DFT results

1. ZrHfSi2 (P21/m): GGA-PBEsol a 5.242 Å, b-axis length 3.764 Å, cell parameter along the c axis 6.885 Å
2. HfZr4N5 (R-3m): GGA-PBE a 3.242 Å, cell parameter along the c axis 39.72 Å
3. rutile CrO2 (P42/mnm), Al substituting for Cr, 1 in 8: r²SCAN a 4.408 Å, cell parameter along the c axis 2.902 Å, average of the 6 shortest interatomic distances from the doping site 1.889 Å, relative change in volume per atom -1.042 %
4. Mg6ZnS7 (R-3m), Al_Mg (site 2 of 3), Al doping level: 16.7%: GGA-PBEsol a 3.646 Å, cell parameter along the c axis 62.26 Å, average of the 6 shortest interatomic distances from the doping site 2.502 Å, relative change in volume per atom -0.396 %
5. VTiCN (R3m): GGA-PBEsol a 2.943 Å, cell parameter along the c axis 14.49 Å
6. SnSi4CGe4 (Cm): GGA-PBEsol a 12.81 Å, b-axis length 3.782 Å, cell parameter along the c axis 9.382 Å
7. Cd2ZnTe3 (P3m1): GGA-PBE a 4.577 Å, cell parameter along the c axis 11.26 Å, calculated density 5.470 g/cm^3, ⟨dNN⟩ 2.772 Å, shortest interatomic distance 2.677 Å
8. Ta2TiC3 (P-3m1), B_C (next to 6 Ta), 1/12 substitution: GGA-PBEsol a 3.118 Å, cell parameter along the c axis 7.619 Å, average of the 6 shortest interatomic distances from the doping site 2.238 Å, relative change in volume per atom 0.708 %
9. β-cristobalite SiO2 (I-42d), under +1% of biaxial strain in the (001) plane: GGA-PBE a 5.092 Å, cell parameter along the c axis 7.358 Å [expt.: unstrained SiO2 (β-cristobalite, I-42d): a = 5.07, c = 7.17 Å]
10. Th2SeS5 (Pm): r²SCAN+D3(BJ) a 5.448 Å, b-axis length 4.171 Å, cell parameter along the c axis 9.368 Å, calculated density 5.541 g/cm^3, ⟨dNN⟩ 2.506 Å, conventional unit cell angle β 98.03 degrees
11. Ta4CN2 (I4/mmm), O_N, O doping level: 25%: r²SCAN a 4.420 Å, cell parameter along the c axis 8.641 Å, average of the 6 shortest interatomic distances from the doping site 2.273 Å, relative change in volume per atom 0.447 %
12. FeNiSi4 (R-3m): GGA-PBE a 3.807 Å, cell parameter along the c axis 18.75 Å
13. InGaS3 (R32), Ge_Ga, Ge doping level: 12.5%: GGA-PBEsol a 6.383 Å, cell parameter along the c axis 17.11 Å, average of the 6 shortest interatomic distances from the doping site 2.523 Å, relative change in volume per atom 0.766 %
14. Ba2Bi2O2Se3 (C2/m): GGA-PBEsol a 13.93 Å, b-axis length 4.169 Å, cell parameter along the c axis 9.762 Å, calculated density 6.789 g/cm^3, ⟨dNN⟩ 2.488 Å, conventional unit cell angle β 123.9 degrees
15. MoSiC2 (P63mc), N_C (next to 1 Mo and 3 Si), N doping level: 6.25%: r²SCAN a 3.081 Å, cell parameter along the c axis 11.22 Å, average of the 4 shortest interatomic distances from the doping site 1.939 Å, relative change in volume per atom -0.886 %
16. Sc2InGaO6 (R3), Ge_In, 1/4 substitution: GGA-PBEsol a 5.265 Å, cell parameter along the c axis 14.13 Å, average of the 6 shortest interatomic distances from the doping site 2.121 Å, relative change in volume per atom -0.674 %
17. SrGa2As2 (P2/m), Zn_Ga (site 3 of 4), Zn doping level: 6.25%: GGA-PBEsol a 9.514 Å, b-axis length 4.064 Å, cell parameter along the c axis 12.51 Å, average of the 4 shortest interatomic distances from the doping site 2.476 Å, relative change in volume per atom -0.254 %
18. Hf2TiC3 (Immm), N substituting for C (site 1 of 2), 6.67% N: GGA-PBEsol a 3.190 Å, b-axis length 4.510 Å, cell parameter along the c axis 9.553 Å, average of the 6 shortest interatomic distances from the doping site 2.258 Å, relative change in volume per atom -0.381 %
19. Mo2V2S5Se3 (P3m1), As substituting for Se (site 2 of 3), 11.1% As: PBE+D3(BJ) a 3.201 Å, cell parameter along the c axis 23.90 Å, average of the 3 shortest interatomic distances from the doping site 2.545 Å, relative change in volume per atom -0.981 %
20. SnGe7 (I-42m), Mn_Sn, 1/4 substitution: GGA-PBE a 5.875 Å, cell parameter along the c axis 11.57 Å, average of the 4 shortest interatomic distances from the doping site 2.463 Å, relative change in volume per atom -1.615 %
21. LiC (Immm), P_C, 1/16 substitution: r²SCAN a 3.625 Å, b-axis length 4.896 Å, cell parameter along the c axis 5.418 Å, average distance from the dopant site to its nearest neighbor 1.623 Å, relative change in volume per atom 3.497 %
22. AgRhO2 (P63/mmc): GGA-PBEsol a 3.056 Å, cell parameter along the c axis 12.41 Å, calculated density 8.029 g/cm^3, ⟨dNN⟩ 2.048 Å, shortest interatomic distance 2.030 Å
23. ScBiSb2Te6 (Cm): rVV10 a 20.71 Å, b-axis length 4.345 Å, cell parameter along the c axis 7.602 Å, calculated density 6.175 g/cm^3, ⟨dNN⟩ 3.006 Å, conventional unit cell angle β 96.67 degrees
24. SrCaSn (Pnma): GGA-PBEsol a 8.303 Å, b-axis length 5.132 Å, cell parameter along the c axis 9.517 Å, calculated density 4.036 g/cm^3, ⟨dNN⟩ 3.254 Å, shortest interatomic distance 3.162 Å [expt.: a = 8.421, b = 5.168, c = 9.685 Å (diffraction, on the paper's own axes)]
25. CuAu-ordered AlInAs2 (P-4m2), Si substituting for As, 12.5% Si: GGA-PBE a 4.175 Å, cell parameter along the c axis 6.021 Å, average of the 4 shortest interatomic distances from the doping site 2.532 Å, relative change in volume per atom -0.138 %
26. SnWS2Se2, 2D slab: GGA-PBE a 3.453 Å, b-axis length 6.517 Å, ⟨dNN⟩ 2.498 Å, thickness t measured between outermost atomic centres 3.271 Å, mean separation ⟨d⟩ between tin and its 6 closest neighbors 2.757 Å
27. η-AuSn4 (Ccce): r²SCAN a 6.590 Å, b-axis length 11.92 Å, cell parameter along the c axis 6.489 Å, calculated density 8.754 g/cm^3, ⟨dNN⟩ 2.894 Å, shortest interatomic distance 2.894 Å [expt.: a = 6.516 Å (298 K, Bond X-ray diffractometry, on the paper's own axes); AuSn4 (η, PtSn4 type, Aea2): density = 9.2 g/cm³]
28. AuTl2 (I4/mcm), Pb_Tl, Pb doping level: 25%: GGA-PBE a 7.484 Å, cell parameter along the c axis 5.683 Å, average of the 15 shortest interatomic distances from the doping site 3.570 Å, relative change in volume per atom -0.667 %
29. rock-salt AgBr (Fm-3m), Te substituting for Br, 1 in 16: GGA-PBEsol a 5.696 Å, average of the 6 shortest interatomic distances from the doping site 2.747 Å, relative change in volume per atom 1.152 %
30. Sn2S3Te (Ima2): r²SCAN a 7.854 Å, b-axis length 10.65 Å, cell parameter along the c axis 7.521 Å
31. InAu2Bi (P-6m2): r²SCAN a 4.440 Å, cell parameter along the c axis 5.650 Å
32. half-Heusler MnCoSb, Ni_Co, 1/8 substitution: GGA-PBE a 5.827 Å, average of the 8 shortest interatomic distances from the doping site 2.539 Å, relative change in volume per atom 0.422 %